Computed values

Q: What does DFT (r2SCAN) give for a tetragonal ordered Hf₂.₅Zr₀.₅Co₂(110) slab in P4/mmm (4.4 Å film)?
A: The magnetic moment per atom is 0.03 μ_B/atom.

Q: What does DFT (r2SCAN) give for a beta-BiFeO₃(100) slab in Pnma (8.3 Å film) (remark: not the ground state)?
A: The magnetic moment per atom is 1.00 μ_B/atom.

Task: estimate the DFT (r2SCAN) result for a tetragonal Cd₄MnS₄Se(100) slab in I4̄ (18.3 Å film).
Answer: magnetic moment per atom 0.50 μ_B/atom

Task: estimate the DFT (r2SCAN) result for Mn2VCo4Ga in Amm2 (remark: doubtful).
Answer: magnetic moment per atom 1.25 μ_B/atom

Task: estimate the r2SCAN+rVV10 result for Pd2NiAu in R-3m.
Answer: magnetic moment per atom 0.39 μ_B/atom

Task: estimate the r2SCAN+rVV10 result for the (110) surface of RuIr4Co3 in P4/mmm (3.7 Å film).
Answer: magnetic moment per atom 1.22 μ_B/atom

Q: What does hybrid DFT (HSE06) give for an orthorhombic Co₂Pd₆Ni(100) slab in Fmmm (3.8 Å film) (remark: doubtful: the cells may be in different spin or electronic states, so their differences needn't come from the stated change)?
A: The magnetic moment per atom is 0.79 μ_B/atom.

Task: estimate the HISS result for an orthorhombic Mn₂Co₃Si(010) slab in Cmmm (17.9 Å film).
Answer: magnetic moment per atom 1.88 μ_B/atom

Q: What does DFT (r2SCAN) give for a tetragonal Fe₄CoPdNi₂(100) slab in I4mm (7.2 Å film)?
A: The magnetic moment per atom is 1.95 μ_B/atom.

Task: estimate the PBEsol+SOC result for a rhombohedral UPt(112̄0) slab in R3̄m (5.7 Å film).
Answer: magnetic moment per atom 0.60 μ_B/atom

Task: estimate the hybrid DFT (HSE06) result for tetragonal TmPd₂Si₂ in I4/mmm.
Answer: magnetic moment per atom 0.25 μ_B/atom

Q: What does DFT (PBEsol) give for the (11-20) surface of Ru2CoNi2Al3 in R3m (6.1 Å film)?
A: The magnetic moment per atom is 0.35 μ_B/atom.

Task: estimate the PBEsol+SOC result for an orthorhombic Mg₂MnSe₃(100) slab in Imm2 (4.2 Å film) (remark: not the ground state).
Answer: magnetic moment per atom 0.83 μ_B/atom

Q: What does DFT (PBEsol) give for a rhombohedral LiCrSe₂(112̄0) slab in R3̄m (11.0 Å film)?
A: The magnetic moment per atom is 0.75 μ_B/atom.

In experiments on FeNi3 (Pm-3m), the saturation moment per atom is 1.183 μB (magnetic induction).
Task: estimate the DFT (LDA) result for L12 FeNi3 in Pm-3m.
Answer: magnetic moment per atom 1.20 μ_B/atom

Task: estimate the BEEF-vdW result for a (110) slab of IrCu (about 8 Å thick ({110} on the underlying tetragonal axes), with Ni for the outermost Cu).
Answer: magnetic moment per atom 0.23 μ_B/atom